Calculated properties

| Crystal | Space group | System | Functional | Result | measured |
|---|---|---|---|---|---|
| monoclinic Cs$_{5}$RbCl$_{2}$Br$_{4}$ | C2/m | - | vdW-DF2 | mixing enthalpy with respect to Immm Cs$_{3}$ClBr$_{2}$ and Immm Rb$_{3}$ClBr$_{2}$ 4.069 meV/atom | - |
| orthorhombic ordered Cs$_{0.25}$K$_{0.75}$Cl | Cmmm | - | DFT-r2SCAN | static k value 5.4 | - |
| delafossite CuAlO$_{2}$ | R-3m | - | BEEF-vdW | lowest optical-branch frequency at the BZ center (negative for an imaginary mode) 149.9 cm^-1 | - |
| orthorhombic LaAgOS | Cmme | - | MACE-MPA-0 (machine-learned potential) | formation energy from the elements -2.07 eV/atom | - |
| monoclinic CdZn$_{3}$Hg$_{2}$S$_{5}$Se | Cm | - | r2SCAN+rVV10 | volume 22.6 Å^3/atom | - |
| InAl2B2N5 | Imm2 | -3% uniaxial strain along [001] | DFT-r2SCAN | calculated VBM–CBM gap 2.84 eV | - |
| B19 TiAu | Pmma | +0.5% biaxial strain in the (001) plane | r2SCAN+SOC | maximum atom-resolved spin moment 0.890 Bohr magnetons; highest atom-resolved orbital moment m$_{L}$ in absolute value 0.004 Bohr magnetons | TiAu (Pmma): ordered moment 0.15 μB (for Ti, at 2 K, by neutron diffraction, on a polycrystal) |
| orthorhombic SnAsSe | Pnna | - | rVV10 | formation energy from the elements -0.17 eV/atom | - |
| rhombohedral LuAgSSe | R-3m | +3% biaxial strain in (11-20), no Poisson relaxation | DFT-r2SCAN | lowest optical-branch frequency at the BZ center (negative for an imaginary mode) 30.07 cm^-1; average ε$_{∞}$ 7.417; n$_{∞}$ (orientational average) 2.723 | - |
| monoclinic In$_{2}$Al$_{2}$N$_{3}$Sb | Pm | +3% (100) biaxial strain | PET-OMat-S (machine-learned potential) | lowest optical-branch frequency at the BZ center (negative for an imaginary mode) 66.13 cm^-1 | - |
| chalcopyrite MgSiP$_{2}$ | I-42d | - | MS0 | volume 20.8 Å^3/atom | volume 20.65 Å³/atom (diffraction) |
| rhombohedral RbBiTe$_{2}$ (rubidium bismuth telluride) | R-3m | - | DFT (LDA) | volume 36.2 Å^3/atom | - |